Simulation summary

Rb2HI (space group #123) / r²SCAN / average volume per atom 44.0 Å^3/atom
ordered In0.25Al0.75Se (space group #186) / rVV10 / average volume per atom 26.8 Å^3/atom
CdGa2S4 (space group #111) / N12 / G_VRH 24.99 GPa / VRH Young's modulus 64.07 GPa / C11 74.40 GPa / C12 51.88 GPa / C13 31.94 GPa
KNaAg2C4N4 (space group P2/m), at 4 GPa / HSE / lowest q = 0 optical phonon frequency ν_opt (minus sign if imaginary) 32.59 cm^-1
Ge13C (space group #119), (001) biaxial strain, ε = -1% / GGA-PBEsol / N(E) within ~0.4 eV of E_F 0.103 states/eV per atom / E_strain 1.761 meV per atom / mean biaxial stress (tension positive) -1.393 GPa
Rb2ThAu2Se4 (space group C2/m), on the lattice of Rb2ThAu2Te4 / HSEsol / calculated VBM–CBM gap 1.74 eV
Lu2S (space group #186) / SevenNet-l3i5 (machine-learned potential) / average volume per atom 23.6 Å^3/atom
CaLa2Zn3 (space group #123) / HSE / average volume per atom 26.7 Å^3/atom
KRhTeSe (space group #160) / PBEsol+DMFT / largest persistent d-electron local moment in the paramagnet 0.027 μ_B / instantaneous d-shell moment (maximum over sites) 1.149 μ_B
NaLiCdO2 (space group #12), (001) plane strained biaxially by +2.25%, remaining dimensions unchanged / HSE / lowest q = 0 optical phonon frequency ν_opt (minus sign if imaginary) 54.05 cm^-1
Ca2MgSe3 (space group #9) / r²SCAN / Mg–neighbour distance averaged over the 4 closest atoms 2.594 Å / Ca–neighbour distance averaged over the 4 closest atoms 2.835 Å
Ag4TeSe (space group P4mm) / r2SCAN+D3(BJ) / hole effective mass (harmonic mean over directions) 0.340 m₀
Lu3Cu2AgO6 (space group #12) / TASK (remark: doubtful) / hole effective mass (harmonic mean over directions) 4.634 m₀
Cu3N (space group Pm-3m), +2.4% biaxial strain in the (110) plane / rev-vdW-DF2 (remark: without LO-TO splitting) / highest-frequency Γ mode without LO–TO splitting 663 cm^-1; vs expt.: Cu3N (cubic anti-ReO3, Pm-3m): highest zone-centre phonon 629.1 cm⁻¹ (film, FTIR reflectivity and transmissivity)
In4GaAsBi4 (space group #44) / TASK / calculated VBM–CBM gap 0.00 eV
φ-AgIn2, (001) biaxial strain, ε = -3% / LAK / N(E) within ~0.2 eV of E_F 0.359 states/eV per atom